First-principles data

Within r²SCAN, L12 ZrAl3 is found to have a lattice constant a of 4.083 Å. Measurements on ZrAl3 (Pm-3m) find a = 4.05 Å (L12 (α′, metastable)).
Gold on the platinum site in L12 Pt3Sn (Pm-3m) (3.7% Au doping) was studied in r²SCAN, where its lattice constant a equals 4.032 Å, its mean distance from the doped site to its 12 nearest neighbours equals 2.873 Å and its change in volume per atom equals 0.478 %.
Within PBEsol, B substituting for P in LaCo2SiP (I4mm) (1 in 5) is found to have a lattice constant a of 3.819 Å, a lattice constant c of 10.30 Å, a mean distance from the doped site to its 4 nearest neighbours of 2.010 Å and a change in volume per atom of -1.009 %.
Zirconium on the yttrium site in B1 YN (1 of 27 replaced) was studied in r²SCAN, where its lattice constant a equals 4.880 Å, its mean distance from the doped site to its 6 nearest neighbours equals 2.324 Å and its change in volume per atom equals -0.954 %.
Within r²SCAN, tetragonal Ta2Ru3Co3 (P-4m2) is found to have a lattice constant a of 3.763 Å and a lattice constant c of 7.443 Å.
Bismuth on the magnesium site (site 1 of 3) in wadsleyite (Mg2SiO4) (1 of 8 replaced) was studied in r²SCAN, where its lattice constant a equals 5.766 Å, its lattice constant b equals 11.62 Å, its lattice constant c equals 8.954 Å, its mean distance from the doped site to its 6 nearest neighbours equals 2.412 Å and its change in volume per atom equals 11.14 %.
Co substituting for Cu (next to 1 Au, 1 Cu and 6 Sn) in AuCuSn2 (R-3) (1 in 6) was studied in r²SCAN, where its lattice constant a equals 7.305 Å, its lattice constant c equals 15.99 Å, its mean distance from the doped site to its 8 nearest neighbours equals 2.630 Å and its change in volume per atom equals -1.312 %.
Pt2NiAg (P4/mmm) was studied in PBEsol, where its lattice constant a equals 2.733 Å, its lattice constant c equals 7.647 Å, its density equals 16.18 g/cm³, its mean distance to the nearest neighbour equals 2.616 Å and its shortest distance between two atoms equals 2.577 Å.
Pt4B (R-3m) was studied in r²SCAN, where its lattice constant a equals 5.555 Å, its lattice constant c equals 15.86 Å, its density equals 18.60 g/cm³, its mean distance to the nearest neighbour equals 2.268 Å and its shortest distance between two atoms equals 2.145 Å.
Within HSE06, orthorhombic PbCd3SSe3 (Pmm2) is found to have a lattice constant a of 4.350 Å, a lattice constant b of 9.065 Å, a lattice constant c of 6.186 Å, a density of 5.538 g/cm³, a mean distance to the nearest neighbour of 2.659 Å and a mean distance from Cd to its 4 nearest neighbours of 2.643 Å.
Molybdenum on the niobium site in monoclinic Nb8Fe2PdSb4 (C2) (1 of 16 replaced) was studied in r²SCAN, where its lattice constant a equals 11.66 Å, its lattice constant b equals 10.55 Å, its lattice constant c equals 4.911 Å and its change in volume per atom equals -0.558 %.
Within r²SCAN, Hf substituting for Ga in wurtzite GaAs (P63mc) (12.5% Hf) is found to have a lattice constant a of 4.056 Å, a lattice constant c of 6.634 Å, a mean distance from the doped site to its 4 nearest neighbours of 2.572 Å and a change in volume per atom of 3.914 %.
Cd substituting for In in LaIn2Sn (P4/mmm) (1 in 16) was studied in r²SCAN, where its lattice constant a equals 4.710 Å, its lattice constant c equals 4.917 Å, its mean distance from the doped site to its 12 nearest neighbours equals 3.364 Å and its change in volume per atom equals -0.179 %.
Al substituting for In (site 1 of 2) in CdIn2SeTe3 (P1) (1 in 10) was studied in r²SCAN, where its lattice constant a equals 6.230 Å, its lattice constant b equals 6.257 Å, its lattice constant c equals 7.533 Å, its mean distance from the doped site to its 4 nearest neighbours equals 2.586 Å and its change in volume per atom equals -1.162 %.
tetragonal NpOI (P4/nmm) was studied in rVV10, where its lattice constant a equals 4.064 Å and its lattice constant c equals 9.076 Å. In the lab, it shows a = 4.051, c = 9.193 Å (diffraction).
Within r²SCAN, tantalum on the titanium site (site 2 of 2) in tetragonal ordered TiFeRhGa0.5Al0.5 (P-4m2) (1 of 8 replaced) is found to have a lattice constant a of 4.201 Å, a lattice constant c of 5.942 Å, a mean distance from the doped site to its 8 nearest neighbours of 2.576 Å and a change in volume per atom of 0.804 %.
tetragonal Zr5TaSi4 (P4/m) was studied in r²SCAN, where its lattice constant a equals 6.976 Å and its lattice constant c equals 3.733 Å.
Within PBEsol, rhombohedral Fe3Pt (R-3m) is found to have a lattice constant a of 8.236 Å, a lattice constant c of 2.578 Å, a density of 11.93 g/cm³, a mean distance to the nearest neighbour of 2.528 Å and a shortest distance between two atoms of 2.528 Å.
tetragonal GeP (I4mm) was studied in r²SCAN, where its lattice constant a equals 3.535 Å and its lattice constant c equals 5.724 Å. Experiment gives GeP (I4mm) a = 3.544, c = 5.581 Å (powder, X-ray diffraction).
Niobium on the scandium site in cubic ScRuNiZn (F-43m) (1 of 8 replaced) was studied in r²SCAN, where its lattice constant a equals 6.083 Å, its mean distance from the doped site to its 8 nearest neighbours equals 2.589 Å and its change in volume per atom equals -0.235 %.
Within r²SCAN, I substituting for Te in Ir2AuTe4 (Fd-3m) (1 in 32) is found to have a lattice constant a of 11.27 Å, a mean distance from the doped site to its 4 nearest neighbours of 2.814 Å and a change in volume per atom of 0.425 %.
Within r²SCAN, S substituting for Cl (site 2 of 2) in Ag4Cl3Br (I-42m) (1 in 12) is found to have a lattice constant a of 5.836 Å, a lattice constant c of 12.75 Å, a mean distance from the doped site to its 4 nearest neighbours of 2.387 Å and a change in volume per atom of -1.906 %.
Within r²SCAN, triclinic Ba2Ru7O18 (P-1) is found to have a lattice constant a of 6.756 Å, a lattice constant b of 7.124 Å and a lattice constant c of 7.537 Å.
Within r²SCAN, tetragonal YZnGa5 (P4/mmm) is found to have a lattice constant a of 4.446 Å and a lattice constant c of 6.681 Å.